Calculated properties

Formula & Symmetry & Case & Functional & Remark & Result & experimental value \\
\hline
tungsten molybdenum selenide (WMo3Se8) & P-6m2 & ε_[1-100] = +1%, uniaxial & rev-vdW-DF2 & - & calculated minimum direct energy gap 1.241 eV & - \\
Ge2Ga2Te5 & P-3m1 & (0001) biaxial strain, ε = +1.2% & rVV10 & - & calculated band-gap energy 0.00 eV & - \\
SiC (carborundum) & P-6m2 & ε_[1-100] = +2%, uniaxial & GW (G0W0@PBEsol) & - & calculated band-gap energy 2.38 eV & unstrained SiC (6H, P63mc): band gap 3.02 eV (0 K, indirect) \\
MgCdSe2 & R3m & -1% biaxial strain in the (10-10) plane & DFT-PBE & - & calculated band-gap energy 1.25 eV & - \\
Hf5CuSn3 intermetallic & P63/mcm & - & DFT-PBEsol & - & lattice parameter along the a axis 8.485 Å; lattice parameter c 5.751 Å; mass per unit volume 12.15 g/cm3; average distance from each atom to its closest neighbor 2.785 Å; minimum first-shell distance around Hf 2.651 Å; longest Hf bond length in the first coordination shell 3.064 Å & a = 8.51 Å (X-ray powder diffraction) \\
BAl3N2P2 & Pm & - & PET-OMat-S (machine-learned potential) & without LO-TO splitting & maximum zone-center phonon frequency (no LO-TO splitting) 830 cm⁻¹ & - \\
rubidium copper selenide (Rb5CuSe3) & P-62m & (11-20) biaxial strain, ε = +3% & DFT-HSE06 & - & calculated band-gap energy 1.18 eV & - \\
MgZnSe2 & Fd-3m & - & AM05 & - & orientationally averaged effective hole mass (harmonic average) 0.530 m_0; energy relative to the R-3m ordering -0.007 meV atom⁻¹ & - \\